DFT results

- monoclinic Bi4FeS7(001) slab (C2/m, No. 12), top layer S, then Bi, from the bulk band edges: r2SCAN meta-GGA CBM depth below vacuum 4.14 eV
- trigonal MgZnO2 (P3m1, No. 156): r2SCAN meta-GGA E_form -2.25 eV/atom
- θ-Al2O3, (H_i + v_Al) complex: HSE06 hybrid DFT binding energy E_b (v_Al (q = 0) + H_i (q = +1) ⇌ (v_Al-H_i) (q = +1), positive if bound) 0.96 eV, binding energy E_b (v_Al (q = -1) + H_i (q = +1) ⇌ (v_Al-H_i) (q = 0), positive if bound) 1.80 eV, binding energy E_b (v_Al (q = -2) + H_i (q = +1) ⇌ (v_Al-H_i) (q = -1), positive if bound) 2.65 eV
- monoclinic AgMoO2(PO4) (P21/c, No. 14), Cd_Ag, site 4e at 0.37 0.7 0.86: r2SCAN with HSE06 band edges (remark: further charges may be stable) (+1/0) donor level above the valence band 2.29 eV, (+1/0) donor level below the conduction band 1.06 eV
- tetragonal Zr2Pd2GaBi(001) slab (I-42d, No. 122), top layer 2 Pd, then Zr, from the bulk band edges: r2SCAN meta-GGA ionisation energy 4.33 eV
- hexagonal BaZn(BO3)F (P-6, No. 174): r2SCAN meta-GGA calculated band gap E_g 4.25 eV; vs measured: optical gap 5.56 eV (UV cut-off)
- tetragonal Ca4SbAsO(110) slab (I4mm, No. 107), top layer half a plane of Ca, then Ca2SbAsO: r2SCAN meta-GGA direction-averaged surface stress (tensile positive) 0.4 N/m
- cubic Sr(NO3)2 (Pa-3, No. 205), v_O: r2SCAN with HSE06 band edges E_ZPL (electron capture, initial charge +1) 4.47 eV, lattice relaxation energy for electron capture by the +1 charge state 1.60 eV, average phonon energy for electron capture in charge state +1 117 meV, classical barrier height E_b for radiationless electron capture at defect charge +1 1.29 eV, peak emission energy E_em for electron capture at charge +1 (if radiative) 2.87 eV, spectral width of the emission at T = 300 K (e⁻ capture, initial q = +1) 1.03 eV
- rhombohedral Y6MoO12(0001) slab (R-3, No. 148), top layer 3 O, then 3 O and 3 Y, from the bulk band edges: r2SCAN meta-GGA CBM depth below vacuum 3.65 eV
- Ti2Ir2BiAs (Pm), C on As's site, site 1a at 0.99 0 0.51: r2SCAN with HSE06 band edges (remark: further charges may be stable) N_unpaired (q = 0) 1, N_unpaired (q = -1) 0.00
- MgZnSeS (P3m1), Al on Mg's site: HSE06 hybrid DFT (+1/0) donor level above the valence band 2.81 eV, (+1/0) donor level below the conduction band 0.04 eV
- rhombohedral Y6TeO12(11-20) slab (R-3, No. 148), top layer Y, then O, from the bulk band edges: HSE06 hybrid DFT CBM depth below vacuum 0.52 eV